DFT results

Calculations on ordered Rb0.5K0.5HI2 (space group I222) with MACE-MPA-0 (machine-learned potential) (remark: without LO-TO splitting) yield a highest optical phonon frequency at Γ of 820 1/cm.
Calculations on HfSn2S6 (space group R-3) (at 1.5 GPa) with rVV10 (remark: without LO-TO splitting) yield a highest optical phonon frequency at Γ of 320 1/cm.
Calculations on La3Y3Bi3Te2Se (space group Cm) (at a pressure of 2 GPa) with DFT (r2SCAN) (remark: without LO-TO splitting) yield a highest optical phonon frequency at Γ of 165 1/cm.
Calculations on MoPd4 (space group I4/m) (+2% biaxial strain parallel to (001)) with hybrid DFT (HSE06) (remark: without LO-TO splitting) yield a highest optical phonon frequency at Γ of 213 1/cm.
Calculations on SrTiF6 (space group Fm-3m) with DFT (r2SCAN) (remark: without LO-TO splitting) yield a highest optical phonon frequency at Γ of 645 1/cm.
Calculations on AgAu2TeSe3I (space group Cm) (under uniaxial strain of +3% in the [001] direction, other dimensions fixed) with DFT (PBEsol) (remark: without LO-TO splitting) yield a highest optical phonon frequency at Γ of 208 1/cm.
With hybrid DFT (HSE06), we obtain for SrZnO2 (space group Pnma) (at a pressure of 4 GPa) (remark: without LO-TO splitting) a highest optical phonon frequency at Γ of 669 1/cm.
Calculations on SnHfNb2S8 (space group P2/m) with rVV10 (remark: without LO-TO splitting) yield a highest optical phonon frequency at Γ of 333 1/cm.
Calculations on ordered Cu3Te1.5Se0.5 (space group R3) with DFT (PBEsol) (remark: without LO-TO splitting) yield a highest optical phonon frequency at Γ of 234 1/cm.
With DFT (PBEsol), we obtain for RhCu2Zn4 (space group I4/mmm) (remark: without LO-TO splitting) a highest optical phonon frequency at Γ of 275 1/cm.
Calculations on ordered In0.8Al0.2P0.2As0.8 (space group Imm2) (under uniaxial strain of +2% in the [100] direction) with PET-OMAD-S (machine-learned potential) (remark: without LO-TO splitting) yield a highest optical phonon frequency at Γ of 337 1/cm.
With revPBE0, we obtain for ordered AgGaS1.5Te0.5 (space group C2) (-0.75% biaxial strain parallel to (010)) (remark: without LO-TO splitting) a highest optical phonon frequency at Γ of 346 1/cm.
In the lab, Ge0.25Si0.75 (diamond-type random alloy, Fd-3m) shows a highest zone-centre phonon of 502 cm⁻¹ (film, 300 K, Raman scattering). With DFT (r2SCAN), we obtain for ordered Ge0.25Si0.75 (space group P2/m) (-0.5% biaxial strain parallel to (010)) (remark: without LO-TO splitting) a highest optical phonon frequency at Γ of 508 1/cm.
Calculations on TiV5Sb2 (space group P-4m2) with DFT (PBEsol) (remark: without LO-TO splitting) yield a highest optical phonon frequency at Γ of 284 1/cm.
With SevenNet-l3i5 (machine-learned potential), we obtain for Ba2PtO4 (space group Cmmm) (remark: without LO-TO splitting) a highest optical phonon frequency at Γ of 474 1/cm.
Calculations on NiCuTe (space group F-43m) with DFT (LDA) (remark: without LO-TO splitting) yield a highest optical phonon frequency at Γ of 233 1/cm.
Calculations on NaAgPtF6 (space group P312) with PET-MAD-S 1.6+D3(BJ) (machine-learned potential) (remark: without LO-TO splitting) yield a highest optical phonon frequency at Γ of 569 1/cm.
With DFT (r2SCAN), we obtain for Cs3F2Cl (space group P-3m1) (remark: without LO-TO splitting) a highest optical phonon frequency at Γ of 205 1/cm.
Calculations on GeTe3 (space group P4/mmm) with hybrid DFT (HSE06) (remark: without LO-TO splitting) yield a highest optical phonon frequency at Γ of 163 1/cm.
Calculations on MoP2 (space group Cmc21) (under biaxial strain of +2% in the (100) plane, other dimensions fixed) with DFT (PBEsol) (remark: without LO-TO splitting) yield a highest optical phonon frequency at Γ of 496 1/cm.
With SevenNet-0 (machine-learned potential), we obtain for FeNiZn2 (space group P4/mmm) (remark: doubtful: it relaxed to a cell whose proportions differ from the given one's by over 8%; without LO-TO splitting) a highest optical phonon frequency at Γ of 218 1/cm.
With DFT (r2SCAN), we obtain for Sr2TaNbO7 (space group Cm) (remark: without LO-TO splitting) a highest optical phonon frequency at Γ of 879 1/cm.
With DFT (LDA), we obtain for MgTiIrGa (space group F-43m) (remark: without LO-TO splitting) a highest optical phonon frequency at Γ of 345 1/cm.
With HSE03, we obtain for Sr3InO (space group Pm-3m) (-1% biaxial strain in the (001) plane) (remark: without LO-TO splitting) a highest optical phonon frequency at Γ of 230 1/cm.